Computed values

r²SCAN run on Ga₂Mn₂Y (space group I4/mmm) (remark: not the ground state) finished: magnetic moment = 1.42 μB/atom
r²SCAN+rVV10 run on L12 PtFe₃ (space group Pm3̄m), +1.2% biaxial strain parallel to (110) finished: magnetic moment = 2.32 μB/atom; vs expt.: unstrained PtFe3 (Cu3Au (L1_2) type, ordered, Pm-3m): saturation moment per atom 2.2 μB (extrapolated to 0 K, magnetization)
HSE06 run on In₂MoSbO₈ (space group Cmmm) (remark: not the ground state) finished: magnetic moment = 0.08 μB/atom
r²SCAN run on B2 CoSi, under uniaxial strain of +1% in the [001] direction finished: magnetic moment = 0.47 μB/atom
PBEsol run on NiCu₂SiSe₄ (space group Fmm2) finished: magnetic moment = 0.00 μB/atom
TPSS run on L10 FeNi, under uniaxial strain of -1.5% in the [100] direction finished: magnetic moment = 1.62 μB/atom; vs expt.: unstrained Fe0.5Ni0.5 (alloy, Fm-3m): saturation moment per atom 1.56 μB (single crystal, 300 K, disordered, volume magnetization)
EV93 run on PrNiSi (space group P4/nmm) finished: magnetic moment = 0.86 μB/atom
r²SCAN+D3(BJ)-ATM run on TiVSn2O8 (space group Immm) finished: magnetic moment = 0.08 μB/atom
mBEEF run on Mn2CoGa (space group F-43m), +3.6% biaxial strain in the (001) plane, other dimensions held finished: magnetic moment = 2.06 μB/atom; vs expt.: unstrained Mn2CoGa (F-43m): saturation moment per atom 0.505 μB (polycrystal, SQUID magnetometry at 5 K in 5 T)
r²SCAN run on Au₄Cr (space group I4/m) (remark: not the ground state) finished: magnetic moment = 0.81 μB/atom
AM05+SOC run on RuCrZrTa (space group P4mm) finished: magnetic moment = 0.13 μB/atom
HISS run on SrIrF6 (space group R-3) finished: magnetic moment = 0.12 μB/atom
vdW-DF-cx run on Pd₂Fe₂ScZr₃ (space group I4mm) finished: magnetic moment = 0.16 μB/atom
SOGGA run on NiFe₂W (space group P4/mmm), under 2.5 GPa finished: magnetic moment = 0.39 μB/atom
AM05 run on CoTi₅ (space group P4/mmm) finished: magnetic moment = 0.00 μB/atom
SOGGA run on TiV₂S₅Te (space group P3m1) finished: magnetic moment = 0.16 μB/atom
PBEsol run on MoFeMn₂O₆ (space group R3) (remark: doubtful) finished: magnetic moment = 0.97 μB/atom
LDA (VWN) run on RhNi₃ (space group Pm3̄m) finished: magnetic moment = 0.56 μB/atom
HSE06 run on Cu₄FeS₄ (space group I4̄2m), under uniaxial strain of +2% in the [001] direction finished: magnetic moment = 0.44 μB/atom
PBEsol run on ZnCoMn₂ (space group P4mm), under 2.5 GPa (remark: doubtful) finished: magnetic moment = 0.36 μB/atom
MGGAC run on Ga₂NiSe₄ (space group I4̄2m) finished: magnetic moment = 0.00 μB/atom
vdW-DF-cx run on Mg4Sc4CoNi (space group Cmmm) finished: magnetic moment = 0.04 μB/atom
SCAN run on D019 SnFe₃ finished: magnetic moment = 1.96 μB/atom; vs expt.: saturation moment per atom 1.7 μB (single crystal, 2 K, SQUID magnetometry)
r²SCAN run on MnLiCsTe₂ (space group I4̄m2), (001) plane strained biaxially by +1.6%, remaining dimensions unchanged (remark: not the ground state) finished: magnetic moment = 1.00 μB/atom
r²SCAN run on AuNiRuV (space group Pmmm), cell parameters taken from VRuPtAu (remark: doubtful) finished: magnetic moment = 0.06 μB/atom
LDA run on Fe₅Hf (space group F4̄3m), under 5 GPa finished: magnetic moment = 1.39 μB/atom
PBEsol run on Ni₂CoFe (space group P4/mmm), +2% biaxial strain parallel to (001) finished: magnetic moment = 1.40 μB/atom
BLYP run on NiAs-type CrS, cell parameters taken from NbS finished: magnetic moment = 1.84 μB/atom
HSE06 run on Mo₂SSe₂Te (space group P3m1), cell parameters taken from Sn₂SSe₂Te finished: magnetic moment = 0.69 μB/atom
r²SCAN run on Pd₇Mn (space group Fm3̄m) (remark: not the ground state; doubtful: two programs disagree under PBEsol) finished: magnetic moment = 0.80 μB/atom
HSE06 run on NiIrZrZn (space group F4̄3m), cell parameters taken from MgZrIrNi (remark: doubtful) finished: magnetic moment = 0.25 μB/atom
MS2 run on AlB2-type MnB₂, under uniaxial strain of +1.5% in the [11̄00] direction finished: magnetic moment = 0.00 μB/atom; vs expt.: unstrained MnB2 (AlB2 type, P6/mmm): saturation moment per atom 0.0633 μB